C10H5F4MnO2 (P-1): theory against experiment

Volume
- calculated, r²SCAN+rVV10: 10.58 Å³/atom
- lab: 12.01 Å³/atom (293 K, diffraction)